Calculated properties

PET-OMat-S (machine-learned potential) predicts that ScIn3Al2N6 [Cm] (remark: without LO-TO splitting) has a maximum zone-center phonon frequency (no LO-TO splitting) of 672 cm⁻¹.
WC predicts that wurtzite InN (remark: without LO-TO splitting) has a maximum zone-center phonon frequency (no LO-TO splitting) of 559 cm⁻¹. In the lab, InN (F-43m) shows a highest zone-centre phonon of 457 cm⁻¹ (film, Raman scattering).
SevenNet-l3i5 (machine-learned potential) predicts that rock-salt SnSb [Fm-3m] (+1.6% biaxial strain in the (001) plane) (remark: without LO-TO splitting) has a maximum zone-center phonon frequency (no LO-TO splitting) of 36 cm⁻¹.
rev-vdW-DF2 gives 2H-Se2W [P63/mmc, hexagonal] (at 2 gigapascals) (remark: without LO-TO splitting) a maximum zone-center phonon frequency (no LO-TO splitting) of 305 cm⁻¹. Experimentally, Se2W (P63/mmc) at ambient pressure has a highest zone-centre phonon of 310 cm⁻¹ (resonant Raman scattering).
PBE predicts that α-AlNaO2 (remark: without LO-TO splitting) has a maximum zone-center phonon frequency (no LO-TO splitting) of 651 cm⁻¹.
PBE gives NaAgClBr [R3m] (+1% biaxial strain in the (0001) plane) (remark: without LO-TO splitting) a maximum zone-center phonon frequency (no LO-TO splitting) of 152 cm⁻¹.
GFN1-xTB (tight binding) predicts that WMo2VS8 [Pmm2] (remark: doubtful: it relaxed to a cell whose proportions differ from the given one's by over 8%; without LO-TO splitting) has a maximum zone-center phonon frequency (no LO-TO splitting) of 412 cm⁻¹.
MACE-MPA-0 (machine-learned potential) predicts that KCa4AsO3 [P-6m2] (remark: without LO-TO splitting) has a maximum zone-center phonon frequency (no LO-TO splitting) of 470 cm⁻¹.
PBE predicts that ordered Cd0.5Zn0.5S [P3m1, trigonal] (remark: without LO-TO splitting) has a maximum zone-center phonon frequency (no LO-TO splitting) of 309 cm⁻¹.
PBE gives a 2D sheet of CdCl2 (under an in-plane biaxial strain of -0.8%) (remark: without LO-TO splitting) a maximum zone-center phonon frequency (no LO-TO splitting) of 232 cm⁻¹.
PET-MAD-S 1.6 (machine-learned potential) predicts that hexagonal NW [P-6m2, hexagonal] ((0001) plane strained biaxially by +2%) (remark: without LO-TO splitting) has a maximum zone-center phonon frequency (no LO-TO splitting) of 422 cm⁻¹.
PBEsol gives rock salt AsLa [Fm-3m, cubic] (remark: without LO-TO splitting) a maximum zone-center phonon frequency (no LO-TO splitting) of 130 cm⁻¹.
PET-MAD-S 1.6+D3(BJ) (machine-learned potential) predicts that AlIn5P6 [Pm, monoclinic] (remark: without LO-TO splitting) has a maximum zone-center phonon frequency (no LO-TO splitting) of 417 cm⁻¹.
PBEsol gives ordered Hf0.5Zr0.5O2 [P-4m2, tetragonal] ((001) plane strained biaxially by +0.8%) (remark: without LO-TO splitting) a maximum zone-center phonon frequency (no LO-TO splitting) of 647 cm⁻¹.
PBE gives ordered Sc0.5In0.25Al0.25N [Cm, monoclinic] (remark: without LO-TO splitting) a maximum zone-center phonon frequency (no LO-TO splitting) of 630 cm⁻¹.
PBEsol predicts that NaSb [P4/mmm, tetragonal] (remark: without LO-TO splitting) has a maximum zone-center phonon frequency (no LO-TO splitting) of 179 cm⁻¹.
PET-OMat-S (machine-learned potential) predicts that Mo6W [Fmmm, orthorhombic] (remark: without LO-TO splitting) has a maximum zone-center phonon frequency (no LO-TO splitting) of 247 cm⁻¹.
MACE-MPA-0 (machine-learned potential) predicts that Hf3O6Sr [P4/mmm, tetragonal] (remark: without LO-TO splitting) has a maximum zone-center phonon frequency (no LO-TO splitting) of 741 cm⁻¹.
LDA predicts that a 2D sheet of SeSn (remark: without LO-TO splitting) has a maximum zone-center phonon frequency (no LO-TO splitting) of 199 cm⁻¹.
PET-OMAD-S+D3(BJ) (machine-learned potential) predicts that S2W [P63/mmc, hexagonal] (remark: without LO-TO splitting) has a maximum zone-center phonon frequency (no LO-TO splitting) of 439 cm⁻¹. Experiment gives it a highest zone-centre phonon of 438 cm⁻¹ (at 300 K, by infrared reflectance, on a pressed pellet).
PET-OMat-S (machine-learned potential) gives YMn3Hf3Ge6 [P6mm] (remark: without LO-TO splitting) a maximum zone-center phonon frequency (no LO-TO splitting) of 289 cm⁻¹.
PET-OMat-S (machine-learned potential) gives ordered Ta0.5Nb0.5Mo [C2/m, monoclinic] (remark: without LO-TO splitting) a maximum zone-center phonon frequency (no LO-TO splitting) of 236 cm⁻¹.
LDA predicts that cubic SrF2 [Fm-3m] (+2% biaxial strain in the (110) plane, other dimensions held) (remark: without LO-TO splitting) has a maximum zone-center phonon frequency (no LO-TO splitting) of 288 cm⁻¹. Measurements on unstrained SrF2 (fluorite, Fm-3m) find a highest zone-centre phonon of 383 cm⁻¹ (300 K).
PBE gives ordered Cd0.5Mg0.5S0.5Se0.5 [P3m1, trigonal] (remark: without LO-TO splitting) a maximum zone-center phonon frequency (no LO-TO splitting) of 319 cm⁻¹.
MACE-MPA-0 (machine-learned potential) predicts that ordered Mg0.75Cd0.125Zn0.125O [C2/m, monoclinic] (remark: without LO-TO splitting) has a maximum zone-center phonon frequency (no LO-TO splitting) of 577 cm⁻¹.
SevenNet-0 (machine-learned potential) gives AsNb [I41md, tetragonal] (with the lattice vectors of NbP) (remark: without LO-TO splitting) a maximum zone-center phonon frequency (no LO-TO splitting) of 282 cm⁻¹. Measurements on AsNb (I41md) find a highest zone-centre phonon of 268 cm⁻¹ (at room temperature, by Raman spectroscopy, on a single crystal).
PBE predicts that GeMgNi2 [Fm-3m, cubic] (remark: doubtful; without LO-TO splitting) has a maximum zone-center phonon frequency (no LO-TO splitting) of 332 cm⁻¹.
PBE predicts that L12 Au3Ni (remark: without LO-TO splitting) has a maximum zone-center phonon frequency (no LO-TO splitting) of 161 cm⁻¹.
PET-MAD-S 1.6 (machine-learned potential) predicts that Al4P3As [Pmm2] (remark: without LO-TO splitting) has a maximum zone-center phonon frequency (no LO-TO splitting) of 434 cm⁻¹.
PBEsol predicts that hexagonal LiO [P63/mmc, hexagonal] (+1% [11-20] uniaxial strain, lateral dimensions fixed) (remark: without LO-TO splitting) has a maximum zone-center phonon frequency (no LO-TO splitting) of 829 cm⁻¹. As measured, unstrained LiO (P63/mmc) has a highest zone-centre phonon of 790 cm⁻¹ (powder, Raman).
LDA gives a sheet of InTe (-2% biaxial strain in its plane) (remark: without LO-TO splitting) a maximum zone-center phonon frequency (no LO-TO splitting) of 218 cm⁻¹.
PBEsol predicts that Cu4OS [P-43m] (remark: without LO-TO splitting) has a maximum zone-center phonon frequency (no LO-TO splitting) of 603 cm⁻¹.